hybrid DFT (HSE06) run on CaAgPO4 (space group #63) finished: lattice thermal conductivity along the most conductive direction at 300 K from the Boltzmann transport equation with HSE06 = 3.03 W/mK
r²SCAN+U run on Ca2FeCrO5 (space group #62), (100) surface finished: workfunction = 4.64 eV
DFT (r2SCAN) run on NiRhSn4 (space group #123) finished: current spin polarisation (positive for majority spin) = 0.00 %, minimum plasma frequency over all directions = 4.62 eV, maximum directional plasma frequency ω_p,max = 5.56 eV, resistivity–mean free path product = 15.3 10⁻¹⁶ Ω m², best-axis ρλ product = 13.8 10⁻¹⁶ Ω m², ρλ along the worst axis = 19.6 10⁻¹⁶ Ω m²
DFT (r2SCAN) run on Hf6CO2 (space group #162) finished: magnetic moment = 0.00 Bohr magnetons per atom
r²SCAN+rVV10 run on In2Ga (space group #140) finished: heat of formation = 0.04 eV per atom
DFT (r2SCAN) run on Y4SnN3 (space group P63/mmc), (10-12) surface finished: specific surface energy = 1.45 J/m²
DFT (r2SCAN) run on Nb2B3 (space group #63) finished: G-modulus = 222 GPa, modulus of elasticity = 529 GPa
G0W0 from r²SCAN run on TlZnAsO4 (space group #4) finished: calculated minimum direct gap minus fundamental gap from G0W0, excluding exciton binding = 0.14 eV
r²SCAN+U run on PdSeO4 (space group #15) finished: heat of formation = -0.65 eV per atom
DFT (r2SCAN) run on Ti4NbC4 (space group #87) finished: electrical resistivity at 300 K = 32.1 μΩ·cm
DFT (r2SCAN) run on LaZnAl (space group #12) finished: heat of formation = -0.48 eV per atom
revTPSS run on Ta5Mn3 (space group #123) finished: volume per atom = 14.9 A^3/atom
DFT (r2SCAN) run on LuMn3B2 (space group #191), (11-21) surface finished: specific surface energy = 2.23 J/m²
r²SCAN+rVV10 run on NiInSb (space group #216) finished: magnetic moment = 0.00 Bohr magnetons per atom
r²SCAN+rVV10 run on Zr5Se8 (space group #8) finished: volume per atom = 23.6 A^3/atom
DFT (r2SCAN) run on ZrFe3 (space group #166), (11-26) surface finished: specific surface energy = 2.39 J/m²
DFT (r2SCAN) run on Y2MnFeO6 (space group #14) finished: maximum local magnetic moment = 3.83 μ_B, magnetization = 0.41 T, energy change from FM to the most stable non-FM ordering = -106 meV per magnetic atom
DFT (r2SCAN) run on Sr2Ir2In (space group C2/c) finished: magnetic moment = 0.00 Bohr magnetons per atom
DFT (r2SCAN) run on AgZnGaSe3 (space group #9) finished: density = 5.50 g/cm3, E_compound − E_competing phases = 19 meV per atom, cohesive energy per atom = 3.09 eV per atom
DFT (r2SCAN) run on Mn3Pt (space group P63/mmc) finished: volume per atom = 14.6 A^3/atom; vs experiment: Mn3Pt (Pm-3m): volume 14.08 Å³/atom (diffraction)
DFT (r2SCAN) run on Y3Ru2Ga9 (space group #71), (100) surface finished: specific surface energy = 1.45 J/m²
DFT (r2SCAN) run on Ba2YCu2CoO7 (space group #46), wavelength: 633, thickness: 10 finished: spectrally averaged (400–700 nm) volume-normalised absorption of a small nanosphere in water = 11.0 μm² per μm³, spectrally averaged (700–1350 nm) volume-normalised absorption of a small nanosphere in water = 7.1 μm² per μm³, mean imaginary relative permittivity ε″ due to interband transitions in the 800–2500 nm range = 4.3
HSE06 with spin-orbit coupling where it matters, at 300 K run on MgGeAs2 (space group I-42d) finished: conduction-band DOS effective mass from HSE06 = 0.11 m_e
r²SCAN+rVV10, with independent particles run on Sr2Au9Zn3 (space group #21) finished: film extinction coefficient at 365 nm = 2.13, thin-film refractive index (n) at λ = 365 nm = 1.59
r²SCAN+U run on CaFeV(P2O7)2 (space group #1) finished: G-modulus = 37 GPa, modulus of elasticity = 92 GPa
r²SCANh run on BaTi5O11 (space group #14) finished: magnetic moment = 0.00 Bohr magnetons per atom
a learned potential, harmonic, on a structure that the potential relaxed and DFT didn't run on Cs2PdBi2 (space group Cmcm) finished: lowest zone-center optical phonon frequency (MLIP, imaginary shown as negative) = 28 1/cm, highest Γ-point phonon frequency without LO-TO splitting (machine-learning potential) = 193 1/cm, lowest vibrational wavenumber among modes that double the unit cell (machine-learned force field, negative when imaginary) = -6 1/cm, phonon ω_max (MLIP) = 193 1/cm
DFT (r2SCAN) run on MgZr2O5 (space group #63), (110) surface finished: specific surface energy = 0.94 J/m²
DFT (r2SCAN) run on Fe5Si (space group P-3m1) finished: density = 7.42 g/cm3, E_compound − E_competing phases = 1 meV per atom, cohesive energy per atom = 4.82 eV per atom, N(E_F) = 0.64 per eV per atom
DFT (r2SCAN) run on BiPdTe (space group P213), (100) surface finished: specific surface energy = 0.45 J/m²
DFT (r2SCAN) run on Ti3ON (space group #6) finished: heat of formation = -1.84 eV per atom
the bands' velocities (r²SCAN, with PBEsol's spin-orbit correction) run on TcIr (space group #187) finished: plasma energy ħω_p calculated with r2SCAN, including any SOC shift = 7.73 eV